{"compound": "chalcopyrite zinc tin diphosphide", "space_group": "I-42d", "system": "(001) plane strained biaxially by +2%", "method": "B3LYP", "theoretical band gap [eV]": 1.7, "measured": "unstrained ZnSnP2 (chalcopyrite, I-42d): band gap = 1.66 eV (at Γ)"}
{"compound": "BaEuIrZn6", "space_group": "P3m1", "method": "HISS", "theoretical band gap [eV]": 0.0}
{"compound": "Ag2CuAl4", "space_group": "R3m", "system": "(0001) plane strained biaxially by -1%", "method": "HSE06", "theoretical band gap [eV]": 0.0}
{"compound": "krypton", "space_group": "P63/mmc", "method": "RS-DDH", "theoretical band gap [eV]": 11.9, "measured": "Kr (solid, Fm-3m): band gap = 11.6 eV (single crystal)"}
{"compound": "rock-salt zirconium mononitride", "space_group": "Fm-3m", "system": "+2.25% shear, axes [001] and [110]", "method": "HSE06", "theoretical band gap [eV]": 0.0, "measured": "unstrained ZrN (NaCl type, Fm-3m): band gap = 0 eV (a metal, no gap)"}
{"compound": "mercury(I) iodide", "space_group": "I4/mmm", "system": "P = 0.5 GPa", "method": "GW (G0W0 from r2SCAN)", "theoretical band gap [eV]": 2.7, "measured": "HgI (I4/mmm): band gap = 2.37 eV (at 300 K, by optical absorption, on a single crystal)"}
{"compound": "Hf2Nb3Te4", "space_group": "Cm", "system": "+1.2% shear, axes [001] and [010]", "method": "HSE06", "theoretical band gap [eV]": 0.0}
{"compound": "Hg3SeTe2", "space_group": "C2", "method": "LDA", "theoretical band gap [eV]": 0.2}
{"compound": "SnGe3Pb6", "space_group": "Imm2", "method": "HSE06", "theoretical band gap [eV]": 0.0}
{"compound": "In5NPSb3", "space_group": "Cm", "method": "r2SCAN", "theoretical band gap [eV]": 0.0}
{"compound": "Be2CuScTe4", "space_group": "I-42m", "method": "r2SCAN", "theoretical band gap [eV]": 1.3}
{"compound": "Cs3RbF4", "space_group": "Im-3m", "method": "HSE06@PBE", "theoretical band gap [eV]": 8.3}